| compound | space group | system | method | remark | result | measured |
|---|---|---|---|---|---|---|
| PtBrCl | P-1 | compare: mixture | LDA | - | LDA equilibrium volume 22.83 Å³/atom; LDA formation energy -0.356 eV atom⁻¹ | - |
| Li4In | #166 | compare: mixture | LDA | - | LDA equilibrium volume 16.82 Å³/atom; LDA formation energy -0.262 eV atom⁻¹ | - |
| BaSrTh2O6 | #11 | compare: mixture | LDA | - | LDA equilibrium volume 16.81 Å³/atom; LDA formation energy -3.662 eV atom⁻¹ | - |
| ThPtGe | #186 | compare: mixture | LDA | - | LDA equilibrium volume 20.78 Å³/atom; LDA formation energy -1.114 eV atom⁻¹ | - |
| Ba3Ho2O6 | #167 | compare: mixture | LDA | 4f levels left out | LDA equilibrium volume 16.67 Å³/atom; LDA formation energy -3.356 eV atom⁻¹ | - |
| (PH4)(HF2) | #113 | compare: mixture | LDA | - | LDA equilibrium volume 8.54 Å³/atom; LDA formation energy -0.973 eV atom⁻¹ | - |
| Sc3CNF2 | P21/m | compare: mixture | LDA | - | LDA equilibrium volume 12.00 Å³/atom; LDA formation energy -2.514 eV atom⁻¹ | - |
| CrB-type YSi | Cmcm | compare: elements | LDA | - | LDA equilibrium volume 20.58 Å³/atom; LDA formation energy -0.939 eV atom⁻¹ | formation enthalpy = -135 kJ/mol (298 K) |
| Li5MnN4 | #59 | compare: mixture | LDA | - | LDA equilibrium volume 9.29 Å³/atom; LDA formation energy -0.754 eV atom⁻¹ | - |
| CaS·2H2O | P4mm | compare: mixture | LDA | - | LDA equilibrium volume 9.68 Å³/atom; LDA formation energy -1.488 eV atom⁻¹ | - |
| purple plague (AuAl2) | #225 | compare: elements | LDA | - | LDA equilibrium volume 17.61 Å³/atom; LDA formation energy -0.500 eV atom⁻¹ | volume = 18.00 Å³/atom (diffraction), formation enthalpy = -30.2 kcal/mol (298 K) |
| BaLaAlO4 | I4mm | compare: structure | LDA | - | LDA equilibrium volume 12.97 Å³/atom; LDA formation energy -3.438 eV atom⁻¹ | - |
| Ta8HgSe | #99 | compare: mixture | LDA | - | LDA equilibrium volume 17.79 Å³/atom; LDA formation energy -0.076 eV atom⁻¹ | - |
| CsAl2F7 | #63 | compare: mixture | LDA | - | LDA equilibrium volume 13.35 Å³/atom; LDA formation energy -3.693 eV atom⁻¹ | - |
| NiBO3 | #148 | compare: mixture | LDA | - | LDA equilibrium volume 7.80 Å³/atom; LDA formation energy -1.801 eV atom⁻¹; LDA max. site moment 1.01 μB | - |
| Mg | #139 | compare: elements | LDA | - | LDA equilibrium volume 21.61 Å³/atom; LDA formation energy 0.030 eV atom⁻¹ | Mg (P63/mmc): volume = 23.79 Å³/atom (diffraction) |